{"compound": "Ir7Cu", "space_group": "No. 225", "system": "neutral vacancy on the Cu sublattice, 32 atoms/cell", "method": "HSE06 hybrid DFT", "density of electronic states g(E) within roughly 0.4 eV on either side of the Fermi level [states/eV per atom]": 0.843}
{"compound": "ScCu5", "space_group": "No. 191", "method": "r2SCAN meta-GGA", "density of electronic states g(E) within roughly 0.4 eV on either side of the Fermi level [states/eV per atom]": 0.547}
{"compound": "Sr2Au3Ag", "space_group": "No. 8", "system": "neutral vacancy on the Au sublattice (site 3 of 3), 24 atoms/cell", "method": "optPBE-vdW", "density of electronic states g(E) within roughly 0.4 eV on either side of the Fermi level [states/eV per atom]": 0.330}
{"compound": "CuIn", "space_group": "P63/mmc", "system": "Ge substituting for In, 1 in 12", "method": "r2SCAN meta-GGA", "remark": "doubtful: a reported test of magnetic order or of stability may not show what is said of it", "density of electronic states g(E) within roughly 0.4 eV on either side of the Fermi level [states/eV per atom]": 0.304}
{"compound": "Y4AuAsSe2", "space_group": "No. 10", "method": "HSE06 hybrid DFT", "density of electronic states g(E) within roughly 0.4 eV on either side of the Fermi level [states/eV per atom]": 0.454}
{"compound": "CrIr3", "space_group": "No. 221", "system": "substitutional Ni impurity at the Ir site, x_Ni = 16.7%", "method": "OFR2", "density of electronic states g(E) within roughly 0.4 eV on either side of the Fermi level [states/eV per atom]": 0.968, "electron spin polarization in an energy window around E_F [%]": 38.80, "total magnetic moment per cell [Bohr magnetons]": 2.794, "maximum atom-resolved spin moment [Bohr magnetons]": 2.009}
{"compound": "PdNi4Cu3", "space_group": "No. 13", "system": "substitutional Pt impurity at the Pd site, on 1 of 4 sublattice sites", "method": "r2SCAN+rVV10", "density of electronic states g(E) within roughly 0.4 eV on either side of the Fermi level [states/eV per atom]": 0.866, "total magnetic moment per cell [Bohr magnetons]": 11.15, "maximum atom-resolved spin moment [Bohr magnetons]": 0.726}
{"compound": "SrMg2Zn2In2", "space_group": "No. 166", "system": "neutral vacancy on the Sr sublattice, 49 atoms/cell", "method": "HSE06 hybrid DFT", "density of electronic states g(E) within roughly 0.4 eV on either side of the Fermi level [states/eV per atom]": 0.263}
{"compound": "La5SiTe4", "space_group": "No. 87", "system": "substitutional Y impurity at the La site (next to 2 Si and 4 Te), on 1 of 20 sublattice sites", "method": "DFT-LDA", "density of electronic states g(E) within roughly 0.4 eV on either side of the Fermi level [states/eV per atom]": 0.497}
{"compound": "ScPd6Sb", "space_group": "No. 123", "system": "neutral vacancy on the Sc sublattice, 32 atoms/cell", "method": "HSE06 hybrid DFT", "density of electronic states g(E) within roughly 0.4 eV on either side of the Fermi level [states/eV per atom]": 0.293}
{"compound": "Ba4Ru3O10", "space_group": "No. 64", "method": "DFT (PBEsol)", "density of electronic states g(E) within roughly 0.4 eV on either side of the Fermi level [states/eV per atom]": 0.555, "electron spin polarization in an energy window around E_F [%]": -3.72, "maximum atom-resolved spin moment [Bohr magnetons]": 0.493, "experimental value": "ordered moment 1 μB (for Ru, roughly, the largest, on the Ru at the trimers' ends)"}
{"compound": "TiRh7", "space_group": "No. 225", "system": "neutral vacancy on the Ti sublattice, 32 atoms/cell", "method": "r2SCAN meta-GGA", "density of electronic states g(E) within roughly 0.4 eV on either side of the Fermi level [states/eV per atom]": 1.000}
{"compound": "Mn4FeGe3", "space_group": "No. 162", "system": "neutral vacancy on the Ge sublattice, 32 atoms/cell", "method": "DFT (PBEsol)", "density of electronic states g(E) within roughly 0.4 eV on either side of the Fermi level [states/eV per atom]": 0.761, "electron spin polarization in an energy window around E_F [%]": -18.87, "total magnetic moment per cell [Bohr magnetons]": 50, "maximum atom-resolved spin moment [Bohr magnetons]": 3.284}
{"compound": "D022 VPd3", "space_group": "I4/mmm", "method": "r2SCAN meta-GGA", "density of electronic states g(E) within roughly 0.4 eV on either side of the Fermi level [states/eV per atom]": 0.904, "electron spin polarization in an energy window around E_F [%]": 37.05, "maximum atom-resolved spin moment [Bohr magnetons]": 1.441}
{"compound": "L12 Pt3Sn", "system": "substitutional Ag impurity at the Pt site, on 1 of 24 sublattice sites", "method": "HSE06 hybrid DFT", "density of electronic states g(E) within roughly 0.4 eV on either side of the Fermi level [states/eV per atom]": 0.178}
{"compound": "Mg3RhAg2", "space_group": "No. 164", "method": "DFT (PBEsol)", "density of electronic states g(E) within roughly 0.4 eV on either side of the Fermi level [states/eV per atom]": 0.330, "G_H [GPa]": 38.34, "VRH Young's modulus [GPa]": 100.5, "elastic modulus C11 [GPa]": 157.9, "elastic modulus C12 [GPa]": 61.21, "elastic modulus C13 [GPa]": 48.98}
{"compound": "Nb7Mo", "space_group": "No. 123", "system": "neutral vacancy on the Nb sublattice (site 3 of 4), 32 atoms/cell", "method": "HISS", "density of electronic states g(E) within roughly 0.4 eV on either side of the Fermi level [states/eV per atom]": 0.987}
{"compound": "InGa5N5Sb", "space_group": "No. 156", "method": "r2SCAN+SOC", "density of electronic states g(E) within roughly 0.4 eV on either side of the Fermi level [states/eV per atom]": 0.096}
{"compound": "LaY2Cu2Al7", "space_group": "No. 12", "system": "neutral antisite La on the Cu sublattice, 36 atoms/cell", "method": "SG4", "density of electronic states g(E) within roughly 0.4 eV on either side of the Fermi level [states/eV per atom]": 0.441}
{"compound": "Zr3ZnIn2", "space_group": "No. 123", "system": "neutral H in an interstitial position, 24 atoms/cell", "method": "HSE06 hybrid DFT", "density of electronic states g(E) within roughly 0.4 eV on either side of the Fermi level [states/eV per atom]": 0.527}
{"compound": "Mn5Si3-type Y5Si3", "method": "r2SCAN meta-GGA", "density of electronic states g(E) within roughly 0.4 eV on either side of the Fermi level [states/eV per atom]": 0.560}
{"compound": "Ba2Ga3Al4Ge", "space_group": "No. 115", "system": "neutral Ga self-interstitial, 40 atoms/cell", "method": "optB88-vdW", "density of electronic states g(E) within roughly 0.4 eV on either side of the Fermi level [states/eV per atom]": 0.298}
{"compound": "Co5NiSe8", "space_group": "No. 119", "system": "neutral O in an interstitial position, 28 atoms/cell", "method": "r2SCAN+rVV10", "density of electronic states g(E) within roughly 0.4 eV on either side of the Fermi level [states/eV per atom]": 0.551}
{"compound": "Pd4CuAgSn8", "space_group": "C2/m", "method": "DFT (PBEsol)", "density of electronic states g(E) within roughly 0.4 eV on either side of the Fermi level [states/eV per atom]": 0.382, "formation energy referenced to the R-3m phases of Pd2AgSn4 and Pd2CuSn4 [meV atom⁻¹]": 5.530}
{"compound": "CoB", "space_group": "Pnma", "method": "r2SCAN meta-GGA", "density of electronic states g(E) within roughly 0.4 eV on either side of the Fermi level [states/eV per atom]": 0.341}
{"compound": "Ti4Cu3Al", "space_group": "No. 99", "method": "r2SCAN+D3(BJ)-ATM", "density of electronic states g(E) within roughly 0.4 eV on either side of the Fermi level [states/eV per atom]": 0.502}
{"compound": "Hf2TiTe6", "space_group": "No. 164", "system": "substitutional Se impurity at the Te site (site 1 of 3), on 1 of 24 sublattice sites", "method": "BEEF-vdW", "density of electronic states g(E) within roughly 0.4 eV on either side of the Fermi level [states/eV per atom]": 0.361}
{"compound": "CaRh3Ga2", "space_group": "No. 191", "system": "substitutional Pb impurity at the Ga site, on 1 of 12 sublattice sites", "method": "HISS", "density of electronic states g(E) within roughly 0.4 eV on either side of the Fermi level [states/eV per atom]": 0.336}
{"compound": "MgTi5N6", "space_group": "No. 12", "system": "substitutional Zr impurity at the Ti site (site 3 of 3), on 1 of 15 sublattice sites", "method": "r2SCAN+SOC", "density of electronic states g(E) within roughly 0.4 eV on either side of the Fermi level [states/eV per atom]": 0.307}
{"compound": "cubic Laves phase NbCr2", "method": "HSEsol", "density of electronic states g(E) within roughly 0.4 eV on either side of the Fermi level [states/eV per atom]": 0.678}
{"compound": "Ni6In2C", "space_group": "P4/mmm", "system": "neutral N interstitial, 36-atom cell", "method": "r2SCAN meta-GGA", "remark": "doubtful: the cell's symmetry or starting geometry may have kept it from a lower structure", "density of electronic states g(E) within roughly 0.4 eV on either side of the Fermi level [states/eV per atom]": 0.600}
{"compound": "La2CoPdC", "space_group": "No. 123", "system": "neutral vacancy on the La sublattice, 30 atoms/cell", "method": "HSEsol", "density of electronic states g(E) within roughly 0.4 eV on either side of the Fermi level [states/eV per atom]": 0.416}